Simulation summary

In the lab, SnS (orthorhombic, Pnma) shows an electron mass of 0.45 m_e (density-of-states). DFT-LDA gives β-SnS (Cmcm) (remark: doubtful: the gap is so narrow that the bands may be inverted) an effective mass of electrons of 0.20 m0. In the lab, unstrained InAs (F-43m) shows a volume of 27.79 Å³/atom (diffraction). PET-OMat-S (machine-learned potential) predicts that zinc-blende InAs (F-43m) (-2% biaxial strain in the (001) plane) has an atomic volume of 29.1 Å³/atom. DFT (r2SCAN) predicts that SrVN2 (P21/c) has a formation energy of -1.31 eV per atom. DFT-LDA gives Pb2ZrTiO6 (P4mm) a formation energy of -2.77 eV per atom. PBEsol+D3 gives Al4PSb3 (Amm2) (on the lattice of Ga4PSb3) (remark: doubtful: the gap is so narrow that the bands may be inverted) a m_h* (harmonic average over directions) of 0.174 m0. DFT (r2SCAN) gives HfZrSn2O8 (I-4) (remark: doubtful: it includes the strain energy of another functional's geometry) a formation energy of -2.82 eV per atom. PET-OMAD-S (machine-learned potential) gives YBiGaN3 (P3m1) a formation energy of -0.37 eV per atom. DFT (r2SCAN) predicts that NbC (Fm-3m) (on the lattice of HfC) has a mean density of states in a window of roughly ±0.2 eV centred on E_F of 0.404 states/eV per atom and a Fermi velocity averaged over the Fermi surface of 7.604 10⁵ m/s.